DFT results

- Pb4Nb2O9 [P-3m1], at 8 GPa: SCAN electron effective mass 0.57 m_0
- tetragonal HfV₃O₈ [P4̄m2]: mBJ total magnetic moment per atom 0.2 μ_B/atom
- orthorhombic CaMgS₂ [Imma]: PET-MAD-S 1.6 (machine-learned potential) polycrystalline transverse sound velocity 4.155 km s⁻¹, θ_D^el 501.3 K
- CdPb5O6, sheet, +0.5% uniaxial strain in its plane, at right angles to a shortest lattice vector: PW91 (remark: doubtful) E_vac − E_VBM 4.6 eV
- monoclinic Hf₃SiO₈ [C2/m], (010) in-plane biaxial strain of +2%, no out-of-plane cell relaxation: HSE06@PBE calculated band gap 4.4 eV
- Sr2TiMoO6 [I4/m], +2% biaxial strain in the (110) plane, other dimensions held: HSE06 largest on-site spin moment 0.919 Bohr magnetons
- tetragonal Ba₂CoSi₂O₇ [P4̄2₁m]: PBE+U atomic volume 16 A^3/atom; vs expt.: volume 14.85 Å³/atom (293 K, diffraction)
- ZrPtS₄, 2D sheet: HSE06@PBE E_vac − E_VBM 6.4 eV
- tetragonal zirconium silicon sulfide [P4/nmm], (001) plane strained biaxially by -1%: MACE-MPA-0 (machine-learned potential) frequency of the lowest Γ-point optical mode (negative values denote imaginary frequencies) 143.2 cm^-1
- orthorhombic ZrTiGe₂ [Pmma]: PBEsol enthalpy of formation -0.6 eV/atom
- monoclinic HfZrNb₂N₄ [P2/m]: SevenNet-0 (machine-learned potential) enthalpy of formation -1.4 eV/atom
- monoclinic GaAlAsP [Pm], -4.5% [010] uniaxial strain, lateral dimensions fixed: optB88-vdW direction-averaged hole mass m_h (harmonic mean) 0.239 m_0
- trigonal Sb₃Ga₃N₄As₂ [P3m1]: LDA+SOC density of electronic states g(E) within roughly 0.4 eV on either side of the Fermi level 0.303 states/eV per atom
- CuInSnO4 [Pmc21], at 2.5 GPa: r2SCAN maximum first-shell Cu–neighbour separation r_max 2.256 Å, volumetric change -1.916 %
- trigonal In₅GaPAs₅ [P3m1], (0001) plane strained biaxially by +0.75%: PBEsol lattice constant a 4.265 Å, cell parameter along the c axis 20.68 Å, ρ 5.350 g/cc, mean NN distance 2.575 Å, minimum first-shell coordination distance d_min of P 2.546 Å, maximum first-shell P–neighbour separation r_max 2.588 Å
- Si5C7 [Cm], +0.5% biaxial strain in the (010) plane: PBEsol density of electronic states g(E) within roughly 0.4 eV on either side of the Fermi level 0.099 states/eV per atom, strain energy 0.716 meV atom⁻¹, avg. in-plane stress (+ = tension) 2.086 GPa
- tetragonal Fe₂PBr [P4mm], non-spin-polarized: r2SCAN calculated band gap 0.0 eV
- orthorhombic Zn₃SSe₂ [Cmc2₁], (100) in-plane biaxial strain of -4.5%, no out-of-plane cell relaxation: Stillinger-Weber (force field) strain energy 58.22 meV atom⁻¹, avg. in-plane stress (+ = tension) -11.09 GPa
- tetragonal Cs₄CuCrF₈ [I4/mcm]: PBE+U enthalpy of formation -2.7 eV/atom
- rhombohedral Sc₂InBN₄ [R3̄m]: PBE electron effective mass 0.60 m_0
- cubic germanium(II) telluride: optB88-vdW enthalpy of formation -0.1 eV/atom; vs expt.: GeTe (R3m): formation enthalpy -49.5 kJ/mol (powder, 298 K)
- orthorhombic chromium(III) vanadate [Cmcm], keeping the CrPO₄ lattice: LDA total magnetic moment per atom 0.5 μ_B/atom
- argutite (germanium(IV) oxide), (001) plane strained biaxially by +0.8%: HSE06@PBE calculated band gap 3.8 eV; vs expt.: unstrained GeO2 (rutile, P42/mnm): band gap 4.68 eV (10 K, optical absorption)
- monoclinic GeSi₃ [P2₁/m], under an applied pressure of 4.5 GPa: GW (G0W0@PBE) calculated minimum vertical band gap 0.692 eV